According to DFT (PBE), PdCuAl2 in P-3m1 has a DOS within ~0.2 eV of EF of 0.463 states/eV per atom and an average vF of 8.061 10⁵ m/s.
At the BLYP level, NbMo3 in P4/mmm shows a DOS within ~0.2 eV of EF of 0.541 states/eV per atom and an average vF of 6.987 10⁵ m/s.
At the DFT (PBE) level, La3AlGe in Pm-3m shows a DOS within ~0.2 eV of EF of 1.108 states/eV per atom, an isotropic shear modulus μ (Hill approximation) of 20.00 GPa, an isotropic Young's modulus in the Voigt–Reuss–Hill (VRH) scheme of 51.16 GPa, an elastic tensor component C11 of 96.73 GPa, an elastic tensor component C12 of 9.50 GPa and an elastic tensor component C44 of 11.14 GPa.
At the DFT (PBEsol) level, PtAgCuAl in Pmmm (+1% biaxial strain in the (001) plane) shows a DOS within ~0.2 eV of EF of 0.378 states/eV per atom, an average vF of 6.821 10⁵ m/s and a strain energy of 1.666 meV/atom.
At the rSCAN level, Sc2PBr in P4/mmm (at 4 GPa) shows a DOS within ~0.2 eV of EF of 1.112 states/eV per atom and an average vF of 2.796 10⁵ m/s.
According to DFT (PBEsol), NaPtGe3 in I4mm (remark: doubtful) has a DOS within ~0.2 eV of EF of 0.383 states/eV per atom.
According to rev-vdW-DF2, Hg2Sb2O5 in P-3m1 has a DOS within ~0.2 eV of EF of 0.187 states/eV per atom.
At the DFT (PBE) level, MnCo3 in Pm-3m shows a DOS within ~0.2 eV of EF of 1.999 states/eV per atom, an average vF of 2.125 10⁵ m/s and a maximum site-projected spin moment of 0.003 Bohr magnetons. In experiments on Co0.75Mn0.25 (alloy, Fm-3m), the ordered moment is 0.6 μB (for Co, average moment).
At the DFT (LDA) level, TiNiCu in I4mm (+1% uniaxial strain along [110]) shows a DOS within ~0.2 eV of EF of 0.480 states/eV per atom, an average vF of 3.529 10⁵ m/s, a strain energy of 1.076 meV/atom and a σ_uniaxial (tensile > 0) of 3.010 GPa.
According to DFT (PBE), Pt3Se4S2 in R3 (+2% biaxial strain in the (0001) plane, other dimensions held) (remark: doubtful) has a DOS within ~0.2 eV of EF of 0.176 states/eV per atom.
According to DFT (LDA), Ni2CoAl in P3m1 (at 2.5 GPa) has a DOS within ~0.2 eV of EF of 1.210 states/eV per atom, an average vF of 2.109 10⁵ m/s, a spin polarisation near the Fermi level of -41.03 % and a maximum site-projected spin moment of 1.089 Bohr magnetons.
According to DFT (PBEsol), RhPtAl2 in P4/mmm (-2.25% biaxial strain in the (001) plane, other dimensions held) has a DOS within ~0.2 eV of EF of 0.436 states/eV per atom, an average vF of 5.402 10⁵ m/s, a strain energy of 21.71 meV/atom and a mean biaxial stress (tension positive) of -11.75 GPa.
According to DFT (r2SCAN), cubic LaFeO3 in Pm-3m has a DOS within ~0.2 eV of EF of 0.301 states/eV per atom, a spin polarisation near the Fermi level of -34.71 % and a maximum site-projected spin moment of 3.687 Bohr magnetons. In experiments on LaFeO3 (orthorhombic perovskite, Pnma), the ordered moment is 4.6 μB (for Fe).
According to DFT (PBE), SnTiC2 in R-3m (-3.6% biaxial strain in the (0001) plane) has a DOS within ~0.2 eV of EF of 0.268 states/eV per atom, an average vF of 5.234 10⁵ m/s, a strain energy of 45.05 meV/atom and a mean biaxial stress (tension positive) of -17.16 GPa.
At the DFT (PBE) level, AlCu in P-6m2 (+1% uniaxial strain along [1-100]) shows a DOS within ~0.2 eV of EF of 0.243 states/eV per atom, an average vF of 8.475 10⁵ m/s, a strain energy of 0.404 meV/atom and a σ_uniaxial (tensile > 0) of 0.945 GPa.
At the DFT (PBEsol) level, PdNiIn3 in P3m1 (+1.5% uniaxial strain along [11-20], other dimensions held) shows a DOS within ~0.2 eV of EF of 0.315 states/eV per atom, a strain energy of 1.978 meV/atom and a σ_uniaxial (tensile > 0) of 2.289 GPa.